* PtAgCuAl5 (P3m1): OFR2 formation energy -0.31 eV/atom
* intermetallic Au8Ag (No. 139): PET-OMAD-S (machine-learned potential) (remark: without LO-TO splitting) highest optical phonon frequency at Γ 140 cm⁻¹
* zirconium ruthenium silicide (ZrRuSi) (No. 189): r2SCAN+SOC density of states within about 0.2 eV of the Fermi energy 0.429 states/eV per atom
* C2H7N3O2 (P-1), +2.4% biaxial strain in the (010) plane, other dimensions held: r²SCAN (remark: doubtful) harmonic mean of the directional hole effective masses 4.419 m0
* intermetallic FeCoPd6 (No. 123): PBEsol element-resolved orbital moment for the most magnetic element 0.071 μ_B, Poisson's ratio (Hill) 0.334, longitudinal acoustic velocity (polycrystalline average) 5.162 km/s, shear sound speed (polycrystalline) 2.579 km/s, Debye temperature from elastic constants 358.7 K
* calcium tin fluoride (CaSnF6) (No. 225): SevenNet-0 (machine-learned potential) V/N 19.4 A^3/atom
* intermetallic La2Zn17 (No. 166): r²SCAN density of states within about 0.4 eV of the Fermi energy 0.245 states/eV per atom
* tetragonal SrHfO3, -0.75% uniaxial strain along [110]: r2SCAN0 theoretical minimum vertical band gap 6.832 eV; vs observed: SrHfO3 (Pnma): band gap = 6.1 eV (film, spectroscopic ellipsometry)